Simulation summary

Q: What does HSE06 give for NaZnCl3 (#148)?
A: The calculated smallest direct gap is 5.672 eV.

When In3AlP4 (alloy, P63mc) is measured, the band gap is 2.05 eV (nanostructure, 300 K, cathodoluminescence).
Q: What does B3LYP give for In3AlP4 (#121)?
A: The calculated smallest direct gap is 2.384 eV.

As measured, unstrained SiC (3C, F-43m) has a smallest direct gap of 6.0 eV (298 K).
Task: estimate the r²SCAN+rVV10 result for 21R-carborundum (+2.4% uniaxial strain parallel to [1-100]).
Answer: calculated smallest direct gap 3.252 eV

In experiments on unstrained Mg3N2 (Ia-3), the band gap is 2.8 eV.
Task: estimate the r²SCAN result for trimagnesium dinitride (#167) (-1% uniaxial strain parallel to [0001]).
Answer: calculated smallest direct gap 1.867 eV

Q: What does r²SCAN+rVV10 give for PbSnTe2 (R3m) (+2.4% uniaxial strain along [1-100], other dimensions held)?
A: The calculated smallest direct gap is 1.184 eV.

In the lab, BaZrO3 (Pm-3m) shows a smallest direct gap of 4.89 eV (cubic perovskite, UV-visible transmittance).
Task: estimate the HISS+SOC result for cubic barium zirconium oxide (#221).
Answer: calculated smallest direct gap 5.731 eV

Task: estimate the DD-PBE0 result for TiSnO4 (#141).
Answer: calculated smallest direct gap 5.048 eV

Task: estimate the HSE06 result for Y3Ag4InS8 (#12).
Answer: calculated smallest direct gap 2.034 eV

Q: What does PBEsol give for LiBaOH (P4/nmm)?
A: The calculated smallest direct gap is 2.188 eV.

Q: What does LC-ωPBE+SOC give for Ga7P2As2Sb3 (#119) (same cell size and shape as In7P2As2Sb3)?
A: The calculated smallest direct gap is 3.063 eV.

Task: estimate the HSEsol result for InGa2P3 (I-4m2) (+3% biaxial strain in the (001) plane).
Answer: calculated smallest direct gap 1.612 eV

Q: What does v2-sregTM give for Y2C3N6 (#12) (ε_biax = -1.5% in the (001) plane)?
A: The calculated smallest direct gap is 2.585 eV.

Task: estimate the rVV10 result for Mo2S3Te (#6).
Answer: calculated smallest direct gap 1.283 eV

Q: What does r²SCAN give for MgTeO4 (#82) (same cell size and shape as MgSeO4)?
A: The calculated smallest direct gap is 3.874 eV.

Task: estimate the HSE03 result for InGaCdO4 (#74) (same cell size and shape as InGaZnO4).
Answer: calculated smallest direct gap 2.936 eV

Task: estimate the r²SCAN+SOC result for silver lanthanum double molybdate (#82) (at 15 gigapascals).
Answer: calculated smallest direct gap 2.193 eV